First-principles data

SnSc₂Se₂Te₂ (Imm2, #44) / DFT-r2SCAN / theoretical direct gap Eg,dir: 0.837 eV
Fr3RbNa2BiAs (P3m1) / DFT-HSE06 / theoretical direct gap Eg,dir: 0.207 eV
TeO3 (R-3c), +2.25% shear strain between [1-100] and [11-20] / DFT-HSE06 / theoretical direct gap Eg,dir: 2.999 eV / strain energy: 2.407 meV atom⁻¹ / shear stress: 2.970 GPa
AgHg₂GaS₂Se₂ (Cm, #8) / HSEsol / theoretical direct gap Eg,dir: 0.572 eV
CuAg₃Zn₂Si₂S₈ (P1, #1), +2% uniaxial strain along [010] / B1WC / theoretical direct gap Eg,dir: 2.393 eV
Cs₂PbF₂Br₄ (C2/m, #12), on the lattice of Cs2SnF2Br4 / vdW-DF-cx / theoretical direct gap Eg,dir: 0.566 eV
TeF₆ (Im3̄m, #229), at 6 GPa / GW (G0W0 from HSE06) / theoretical direct gap Eg,dir: 11.03 eV
Ag₃CuS₂ (I4₁/a, #88), +1.6% biaxial strain in the (001) plane, other dimensions held / DD-r2SCANH / theoretical direct gap Eg,dir: 1.994 eV / median optical transition energy E_med: 4.934 eV [measured: unstrained Ag3CuS2 (room-temperature tetragonal, I41/amd): band gap = 1.05 eV (powder, 300 K, diffuse reflectance)]
Ta₂MoO₈ (Cmmm, #65) / SCAN+rVV10 (remark: doubtful: the gap is so narrow that the bands may be crossed or inverted) / theoretical direct gap Eg,dir: 0.727 eV
SbNS₂F₆ (C2/m, #12), at 1 GPa / rev-vdW-DF2 / theoretical direct gap Eg,dir: 2.466 eV
Ruddlesden–Popper Li₂SrNb₂O₇ (I4/mmm, #139) / GW (G0W0 from PBE) / theoretical direct gap Eg,dir: 3.486 eV
TiS₂ (R3̄m, #166), at 4 GPa / HSE06+D3(BJ) (remark: doubtful) / theoretical direct gap Eg,dir: 1.136 eV
Sr4GeSeI2 (P2/m) / TASK / theoretical direct gap Eg,dir: 1.098 eV
BaGaCuS3 (Cmcm), on the lattice of BaScCuS3 / DFT-HSE06 / theoretical direct gap Eg,dir: 0.560 eV
Sr₂AlNbO₆ (Fm3̄m, #225) / LMBJ / theoretical direct gap Eg,dir: 3.988 eV
ZnAlPSe (R3m, #160) / WC / theoretical direct gap Eg,dir: 2.123 eV
H₄Hg₂N₂BrCl (Pmm2, #25), +1.2% biaxial strain in the (001) plane / DFT-HSE06 / theoretical direct gap Eg,dir: 3.620 eV / hole eff. mass (directional harmonic avg.): 0.868 mₑ / strain energy: 0.979 meV atom⁻¹ / avg. in-plane stress (+ = tension): 0.617 GPa
Sb₂Te₃ (P3̄m1, #164), +3% uniaxial strain along [1-100] / GW (G0W0 from r2SCAN) / theoretical direct gap Eg,dir: 0.489 eV
β-acetonitrile (C₂H₃N), at 4 GPa / GLLB-SC / theoretical direct gap Eg,dir: 9.119 eV
Ba₂HfO₄ (I4/mmm, #139), +1% biaxial strain in the (110) plane / WC / theoretical direct gap Eg,dir: 3.513 eV
C16H22Br6F2N2Sn (P-1) / r2SCAN+D3(BJ) (remark: doubtful: the cell isn't fully relaxed) / theoretical direct gap Eg,dir: 2.498 eV [measured: optical gap = 2.58 eV]
HfTi2SnS8 (P3m1) / HSE06+D3 / theoretical direct gap Eg,dir: 1.337 eV / hole eff. mass (directional harmonic avg.): 0.293 mₑ
Pb₂ZnSnSe₂S₂ (Pm, #6) / DFT-r2SCAN / theoretical direct gap Eg,dir: 0.447 eV
CsAgAu2Se2 (C2/m), +1.6% biaxial strain in the (001) plane / DFT-PBEsol / theoretical direct gap Eg,dir: 1.741 eV